crystal, symmetry, system, theory, volume [Å³/atom], experiment
Si2CGe, P3m1, +2% biaxial strain in the (10-10) plane, LDA, 15.0, -
LiAlSe2, R3m, -, PBE+D3(BJ), 22.4, -
trigonal Ga3PAs2, P3m1, -, PBE, 23.1, -
monoclinic HfSnP2I2, Pm, -, PBE+D3(BJ), 27.6, -
MgZnO2, R-3m, +1.2% biaxial strain in the (0001) plane, rigid-ion Morse (force field), 9.4, -
cubic dimagnesium carbide, Fm-3m, under uniaxial strain of -2.4% in the [001] direction, LDA, 12.5, -
tetragonal hafnium titanate, P-4m2, -, PBEsol, 10.3, -
trigonal Ga2NAs, P3m1, +2.4% (0001) biaxial strain, PET-MAD-S 1.6 (machine-learned potential), 17.3, -
CsCl-type lithium auride, Pm-3m, -, PBE, 15.2, -
cubic lithium fluoride, Fm-3m, -, PET-OMAD-S (machine-learned potential), 8.0, volume 8.17 Å³/atom (diffraction)
monoclinic Au3Cu5Sn8, Pm, under uniaxial strain of +2% in the [001] direction, PBEsol, 20.0, -
cubic niobium ditelluride, Pa-3, -, PBEsol, 26.0, NbTe2 (C2/m): volume 26.20 Å³/atom (diffraction)
orthorhombic Mg4SSeTe2, Pmm2, -, PBEsol, 28.5, -
tetragonal NbMnN, I41md, +1% (001) biaxial strain, PBEsol, 11.4, -
R-niobium pentoxide, C2/m, -, PBEsol, 13.9, volume 14.64 Å³/atom (diffraction)
hexagonal close-packed titanium, -, -, PET-OMat-S (machine-learned potential), 17.3, volume 17.66 Å³/atom (diffraction)
tetragonal Pb2HfTiO6, P4mm, -, PBEsol, 13.3, -
HfSnS2Te2, P3m1, +0.5% biaxial strain in the (0001) plane, PBE+D3(BJ), 26.5, -
monoclinic Sn2GeSi5, Pm, -, PET-OMat-S (machine-learned potential), 24.2, -
fcc iridium, Fm-3m, -, PBEsol, 14.0, volume 14.15 Å³/atom (diffraction)
monoclinic Ga2Al2As3Bi, Pm, under uniaxial strain of -1% in the [100] direction, RPBE, 26.9, -
rhombohedral PtAuIn4, R-3m, +0.75% (0001) biaxial strain, PBE, 23.9, -
Ba3ZrSn2O9, P4/mmm, -, PET-OMat-S (machine-learned potential), 14.9, -
IrNi, R-3m, -, PBEsol, 12.4, -